GGA-PBEsol run on ordered Mg₀.₅Zn₀.₅O (space group #115) finished: mean atomic volume = 11.8 Å³ per atom
PET-OMat-S+D3(BJ) (machine-learned potential) run on alpha-quartz silicon dioxide (space group #152) finished: mean atomic volume = 12.6 Å³ per atom; vs experiment: volume 12.56 Å³/atom (diffraction)